DFT results

formula & symmetry & system & method & result & experiment \\
\hline
RuCaO2Te & P4/mmm & - & SevenNet-l3i5 (machine-learned potential) & elastic stiffness constant C11 174.7 GPa; elastic stiffness constant C12 153.2 GPa; elastic stiffness constant C13 26.88 GPa; elastic stiffness constant C33 177.1 GPa; elastic stiffness constant C44 -4.01 GPa & - \\
ZrSi2GeO8 & P-1 & - & MACE-MPA-0 (machine-learned potential) & softest optical mode frequency at q = 0 (negative if unstable) 79.43 1/cm & - \\
PbGe7 & P3m1 & - & SCAN & formation energy per atom 0.1 eV per atom & - \\
InCu2ScO4 & P2/m & - & PBE & me* 0.66 m_e & - \\
Hg2BeSiC2 & P-6m2 & - & r2SCAN & electronic DOS in a window of about ±0.2 eV centered on the Fermi energy 0.326 states/eV per atom & - \\
ZrSc2PbO6 & I-42m & - & PBEsol & theoretical Eg 2.7 eV & - \\
CaMgPBr & R3m & - & PBE+D3(BJ) & unit-cell edge length a 4.050 Å; cell parameter along the c axis 20.07 Å; calculated density 3.062 g/cm³; mean NN distance 2.728 Å & - \\
zinc-blende GaP & F-43m & - & GFN1-xTB (tight binding) & average volume per atom 23 A^3/atom & volume 20.24 Å³/atom (diffraction) \\
IrPtGeSi & Pmn21 & - & LDA & electronic DOS in a window of about ±0.2 eV centered on the Fermi energy 0.143 states/eV per atom & - \\
ZnSO4 & F-43m & - & GW (G₀W₀@PBE) & theoretical Eg 7.9 eV & - \\
Cu3Ni & Cmmm & -2.4% equibiaxial strain in (100) & LDA & theoretical Eg 0.0 eV & unstrained Cu0.75Ni0.25 (alloy, Fm-3m): band gap 0 eV (metallic, no gap) \\
beta-silicon nitride & P63/m & ε = +3.6% along [1-100], all other strain components zero & GFN1-xTB (tight binding) & theoretical Eg 4.5 eV & unstrained Si3N4 (amorphous): band gap 5.0 eV (approximate value) \\